{"formula": "monoclinic Nb6C5", "case": "uniaxially strained by +2.4% along [100]", "lab value": "unstrained Nb6C5 (C2/m): volume 12.00 Å³/atom (diffraction)", "xc": "GGA-PBE", "volume [Å³ per atom]": 12.4}
{"formula": "Ge3Si3N8", "sg": "Pm", "case": "+1.5% uniaxial strain along [100]", "xc": "CHGNet 0.3.0 (machine-learned potential)", "volume [Å³ per atom]": 11.8}
{"formula": "NiAs-type nickel(II) sulfide", "case": "uniaxially strained by -1% along [1-100]", "lab value": "unstrained NiS (P63/mmc): volume 13.60 Å³/atom (diffraction)", "xc": "DFT-LDA", "volume [Å³ per atom]": 12.5}
{"formula": "ZrVW", "sg": "#74", "case": "ε_biax = -0.5% in the (001) plane", "xc": "GGA-PBE", "volume [Å³ per atom]": 17.5}
{"formula": "Y2VAs2O2", "sg": "#187", "case": "P = 2.5 GPa", "xc": "r2SCAN meta-GGA", "remark": "doubtful", "volume [Å³ per atom]": 17.4}
{"formula": "heazlewoodite (trinickel disulfide)", "case": "uniaxially strained by -2.4% along [11-20]", "lab value": "unstrained Ni3S2 (R32): volume 13.60 Å³/atom (diffraction)", "xc": "GGA-PBEsol", "volume [Å³ per atom]": 12.8}
{"formula": "SrCaCu2O4", "sg": "#123", "case": "ε_biax = +1% in the (001) plane", "xc": "GGA-PBEsol", "volume [Å³ per atom]": 12.4}
{"formula": "Janus SnSSe", "case": "P = 3 GPa", "xc": "PBE+D3(BJ)", "volume [Å³ per atom]": 22.3}
{"formula": "monoclinic zirconium dioxide", "sg": "#14", "lab value": "volume 11.74 Å³/atom (diffraction)", "xc": "SevenNet-0 (machine-learned potential)", "volume [Å³ per atom]": 12.2}
{"formula": "tetragonal cesium lead triiodide", "lab value": "CsPbI3 (Pnma): volume 47.46 Å³/atom (295 K, diffraction)", "xc": "GGA-PBEsol", "volume [Å³ per atom]": 47.2}
{"formula": "SnMoTe4", "sg": "#156", "xc": "rev-vdW-DF2", "volume [Å³ per atom]": 28.3}
{"formula": "YSc2AlN4", "sg": "#119", "xc": "GGA-PBEsol", "volume [Å³ per atom]": 11.5}
{"formula": "NbWSi4", "sg": "#38", "xc": "PET-OMat-S (machine-learned potential)", "volume [Å³ per atom]": 14.5}
{"formula": "dicalcium cuprate (Ca2CuO3)", "sg": "#71", "lab value": "volume 12.56 Å³/atom (diffraction)", "xc": "MACE-MPA-0 (machine-learned potential)", "volume [Å³ per atom]": 12.9}
{"formula": "CuAu-I ordered InGaAs2", "sg": "P-4m2", "xc": "GGA-PBEsol", "volume [Å³ per atom]": 25.4}
{"formula": "zinc-blende ZnS", "case": "ε_biax = +0.5% in the (111) plane", "lab value": "unstrained ZnS (F-43m): volume 20.51 Å³/atom (diffraction)", "xc": "CHGNet 0.3.0 (machine-learned potential)", "volume [Å³ per atom]": 20.3}